Computed values

At the SCAN level, ordered Sn0.1Ge0.9 (space group Imm2, No. 44) shows a calculated bandgap energy of 0.00 eV. When Sn0.1Ge0.9 (alloy, Fd-3m) is measured, the smallest direct gap is 0.53 eV (film, 59 nm, 82 K, photovoltage spectroscopy).

According to PBE0@PBE, InAlO3 (space group R32, No. 155) has a calculated bandgap energy of 4.90 eV.

According to optB86b-vdW, cubic perovskite SrNbO3 (space group Pm-3m) has a calculated bandgap energy of 0.00 eV.

According to LDA, CdPbSe2 (space group P4/mmm) has a calculated bandgap energy of 0.00 eV.

At the HSE06@PBE level, InBiS2 (space group P3m1, No. 156) shows a calculated bandgap energy of 1.58 eV.

According to HSE06@PBE, In2Ga2AlN5 (space group C2221) (+1% uniaxial strain along [010]) has a calculated bandgap energy of 1.61 eV.

At the PBE0@PBE level, wurtzite ZnO shows a calculated bandgap energy of 3.25 eV. Measurements on it find a band gap of 3.2 eV (300 K).

According to PBE0@PBE, CaMgTe4 (space group P21/c) has a calculated bandgap energy of 2.77 eV.